Crystal  Space group  Functional  Volume [Å³/atom]  expt.
ScCaBO4  P21/m  r²SCAN  10.4  ScCaBO4 (Pnma): volume 11.65 Å³/atom (296 K, diffraction)
NpRh2Si2  I4/mmm  r²SCAN  16.6  -
Sn3Pd2RhYLa2  Amm2  r²SCAN  23.0  -
Au2Pd3Mn3  Cmmm  r²SCAN  15.5  -
SnV5P6O24  P1  r²SCAN+U  12.2  -
LiTlNd2Mo4O16  C2/c  r²SCAN  14.1  volume 14.03 Å³/atom (diffraction)
MgGeF4  C2  r²SCAN+rVV10  13.7  -
Pt4PdNb5  P4/mmm  r²SCAN  16.1  -
Mn2Ti4Si5  Ibam  r²SCAN  13.8  -
FeCo2  P2/m  r²SCAN  11.2  -
SrNiIr  Imma  r²SCAN  17.8  -
VCdAgO4  Pnma  r²SCAN  13.4  volume 13.29 Å³/atom (diffraction)
Cu3Mo4O12  R-3  r²SCAN+U  11.0  -
AlPt6Fe5  Cmmm  r²SCAN  14.0  -
RbCu2(SO4)2(OH)·H2O  Cm  r²SCAN+U  11.1  -
Ag3Ba6Ge5  Cm  r²SCAN  30.8  -